Task: estimate the GGA-PBEsol result for ordered Al₀.₅In₀.₅Te (I222).
Answer: ΔH_f -0.19 eV atom⁻¹

Task: estimate the r²SCAN result for NiAg2Sn2 (P-6m2) (on the lattice of NiCu2Sn2) (remark: without LO-TO splitting).
Answer: top zone-centre optical mode 305 1/cm

Q: What does HSE give for Co1 Pt1 Zn1 Zr1 (I4̄m2)?
A: The mean density of states in a window of roughly ±0.2 eV centred on E_F is 0.284 states/eV per atom, the spin polarisation of the electronic states near the Fermi level is 87.39 %, the isotropic shear modulus μ (Hill approximation) is 54.63 GPa, the E_Hill is 146.4 GPa, the maximum local spin moment is 1.718 Bohr magnetons and the ν (Hill average) is 0.340.

Task: estimate the r²SCAN result for In2 P2 S2 Se5 Te1 (P1).
Answer: ⟨ε_∞⟩ 6.329 and n_∞ (orientational average) 2.516

Task: estimate the GGA-PBEsol result for C1 Ge1 Nb1 Ti1 (P6₃mc).
Answer: ΔH_f -0.78 eV atom⁻¹

Q: What does DFT-LDA give for Pb1 Se1 Sn1 Te1 (P2₁/m) (remark: doubtful: differences from other cells or methods may come from unequal k-meshes, smearings or other settings)?
A: The highest Gamma-point phonon wavenumber of the calculated cell is 125.6 1/cm.

Q: What does GGA-PBEsol give for P3 Y2 Zr1 (I4/mmm) (remark: without LO-TO splitting)?
A: The top zone-centre optical mode is 337 1/cm.

Q: What does r²SCAN give for Au2 In2 Y1 (I4/mmm)?
A: The mean density of states in a window of roughly ±0.2 eV centred on E_F is 0.450 states/eV per atom, the orientationally averaged unscreened plasma frequency is 5.776 eV, the Drude ħω_p (ab-plane component) is 6.279 eV, the intraband plasma energy for polarisation parallel to the c axis is 4.611 eV, the mean ρ_0 × λ over crystal directions is 12.97 10⁻¹⁶ Ω m² and the bulk resistivity × MFP, basal plane is 11.12 10⁻¹⁶ Ω m².

Q: What does B1WC give for Br6 Sr1 Th1 (R3̄) ((0001) plane strained biaxially by +2%, remaining dimensions unchanged)?
A: The calculated min. direct gap is 5.553 eV.

Q: What does GGA-PBEsol give for Zn2SnPbSb4 (I-4) (at 3 GPa)?
A: The V/N is 29.9 A^3/atom.

Q: What does r²SCAN give for Ca1 O4 Sc2 (Fd3̄m)?
A: The hole effective mass (harmonic mean over directions) is 1.573 m₀.

Q: What does GGA-PBEsol give for Hg3 Se2 Te1 (P3m1) (remark: without LO-TO splitting)?
A: The top zone-centre optical mode is 171 1/cm.

Q: What does PBEsol+DMFT give for B2 C1 La1 Rh2 (I4/mmm)?
A: The largest paramagnetic-state d-shell local moment at long times is 0.057 Bohr magnetons, the largest instantaneous d-shell moment m_inst is 1.233 Bohr magnetons and the QP mass enhancement is 1.061.

Q: What does HSE give for Au4 Ca1 Sb4 Sr3 (Fmm2)?
A: The calculated E_gap is 0.00 eV.

Task: estimate the GGA-PBEsol result for As2 Ga1 In4 Sb3 (R3m) (remark: without LO-TO splitting).
Answer: top zone-centre optical mode 208 1/cm

Task: estimate the r²SCAN result for Hg2 Mn1 S2 Se2 Zn1 (P1).
Answer: lattice constant a 4.109 Å, unit cell dimension b 7.139 Å, lattice constant c 7.859 Å, density ρ 6.239 g/cc, mean nearest-neighbour distance 2.464 Å and distance from zinc to the closest atom in its first coordination shell 2.369 Å

Task: estimate the rVV10 result for Mo1 Se4 Ti1 (P6̄m2).
Answer: lowest Γ-point phonon frequency excluding acoustic modes (imaginary reported as negative) 21.37 1/cm

Q: What does GFN1-xTB (tight binding) give for ordered Ge₀.₁₂₅Si₀.₈₇₅ (Cm) ((001) biaxial strain, ε = -1.6%)?
A: The lowest Γ-point phonon frequency excluding acoustic modes (imaginary reported as negative) is 77.03 1/cm.

Task: estimate the PET-OMat-S (machine-learned potential) result for As1 Pt1 (P3̄m1).
Answer: lowest Γ-point phonon frequency excluding acoustic modes (imaginary reported as negative) 86.70 1/cm

Q: What does GGA-PBEsol give for Ru2 Ta1 Ti1 (Cmcm)?
A: The calculated E_gap is 0.00 eV.

Q: What does GGA-PBEsol give for Ba1 S4 W1 (I4₁/amd)?
A: The V/N is 31.1 A^3/atom.

Q: What does r2SCAN50 give for hexagonal perovskite Ba₅Ta₄O₁₅ (+1.6% strain applied along the [11̄00] axis)?
A: The calculated min. direct gap is 7.911 eV, the elastic strain energy is 2.459 meV atom⁻¹ and the uniaxial normal stress (compression negative) is 3.460 GPa.

Q: What does PET-OMat-S (machine-learned potential) give for ordered GeS₀.₅Se₁.₅ (C2)?
A: The lowest Γ-point phonon frequency excluding acoustic modes (imaginary reported as negative) is 45.30 1/cm, the direction-averaged lattice contribution to the thermal conductivity at room temperature is 2.594 W/m-K and the isotopically pure lattice thermal conductivity κ_pure at room temperature, averaged over x, y and z is 2.651 W/m-K.

Q: What does TPSS give for B1 Ga1 N2 (P4̄m2)?
A: The calculated E_gap is 3.05 eV.

Q: What does GGA-PBEsol give for Cu3NbS3Se (R3m)?
A: The elastic stiffness coefficient c13 is 31.79 GPa, the elastic stiffness coefficient c33 is 74.48 GPa, the elastic stiffness coefficient c44 is 36.53 GPa, the ν (Hill average) is 0.241, the polycrystalline longitudinal sound velocity is 4.192 km/s and the polycrystalline transverse sound velocity is 2.448 km/s.

Task: estimate the DD-r2SCANH result for Ga5As3Se3 (Pmm2) (on the lattice of Ga5P3Se3).
Answer: calculated E_gap 1.80 eV
In the lab, unstrained Ga2.5As1.5Se1.5 (alloy, sphalerite, F-43m) shows a band gap of 1.6 eV (conductivity and Hall vs temperature).

Task: estimate the MS2 result for Si1 Zr1 (F4̄3m).
Answer: V/N 28.2 A^3/atom
As measured, Si1 Zr1 (Cmcm) has a volume of 17.49 Å³/atom (diffraction).

Task: estimate the PET-OMat-S (machine-learned potential) result for Sc4InGaN6 (P2/m).
Answer: isotropic shear modulus μ (Hill approximation) 102.4 GPa, E_Hill 259.9 GPa, ν (Hill average) 0.270, polycrystalline longitudinal sound velocity 7.760 km/s, polycrystalline transverse sound velocity 4.358 km/s and Debye temperature (elastic) 639.4 K

Q: What does r2SCAN+D3(BJ) give for LuSbI6 (C2) (+2% biaxial strain in the (001) plane)?
A: The elastic strain energy is 3.239 meV atom⁻¹ and the average in-plane stress (σ_xx + σ_yy)/2 (tensile > 0) is 0.595 GPa.

Task: estimate the PET-OMat-S (machine-learned potential) result for Ag2 As2 La1 Sr1 (P3̄m1).
Answer: elastic stiffness coefficient c44 29.68 GPa, ν (Hill average) 0.272, polycrystalline longitudinal sound velocity 3.794 km/s, polycrystalline transverse sound velocity 2.124 km/s and Debye temperature (elastic) 241.1 K

Q: What does r²SCAN give for Fe3 Se4 (Fd3̄m) (at 5 GPa) (remark: doubtful; without LO-TO splitting)?
A: The top zone-centre optical mode is 290 1/cm.

Q: What does r²SCAN give for Al1 Cs1 H2 (Cmcm)?
A: The V/N is 23.9 A^3/atom.